2H-ZnS, (0001) biaxial strain, ε = +1% by HSE06@PBE => theoretical bandgap 3.2 eV [lab value: unstrained ZnS (2H, P63mc): band gap = 3.91 eV (2 K, gap at Gamma)]
InAl2N3 [P3m1] by PET-OMat-S (machine-learned potential) => V/N 12 A^3/atom
Zr2SnSiO8 [I-4m2], (001) biaxial strain, ε = +2% by DFT (PBE) => me* 0.72 m0
CdZnSSe [P3m1], -3.6% strain along the [0001] axis, no transverse cell relaxation by PET-MAD-S 1.6 (machine-learned potential) => E(ε) − E(0) 10.97 meV/atom, axial stress under uniaxial loading (tensile positive) -4.098 GPa
NiPS3 [C2/m], [010] axis strained uniaxially by +1.2% by PBE+D3(BJ) (remark: not the ground state) => lattice parameter a 5.744 Å, unit cell dimension b 10.09 Å, lattice constant c 6.434 Å, ρ_calc 3.466 g/cc, ⟨dNN⟩ 2.122 Å, minimum first-shell distance around S 2.049 Å [lab value: NiPS3 (monoclinic layered, C2/m): a = 5.815, b = 10.087, c = 6.627 Å (powder XRD, on the paper's own axes)]
Ca2ZrPbO6 [Fm-3m] by MACE-MPA-0 (machine-learned potential) => V/N 15 A^3/atom
TiSiO4 [F-43m], at the lattice parameters of SnSiO4 by hybrid DFT (HSE06) => theoretical Eg^dir 5.529 eV
MgCd2ZnO4 [Pm], +1.6% biaxial strain in the (100) plane by DFT (PBEsol) => lattice parameter a 5.093 Å, unit cell dimension b 3.462 Å, lattice constant c 6.227 Å, ρ_calc 5.724 g/cc, ⟨dNN⟩ 2.031 Å, minimum first-shell distance around Cd 2.190 Å